{"formula": "Cd2CaP2", "sg": "P-3m1, trigonal", "case": "-1.6% uniaxial strain along [11-20]", "xc": "HSE06@PBE", "theoretical minimum direct band gap [eV]": 1.645, "observed": "unstrained Cd2CaP2 (P-3m1): band gap 1.58 eV (powder, photoluminescence)"}
{"formula": "WRb2Cl6", "sg": "Fm-3m, cubic", "case": "on the lattice of Rb2WBr6", "xc": "DFT (PBEsol)", "incompressibility [GPa]": 3}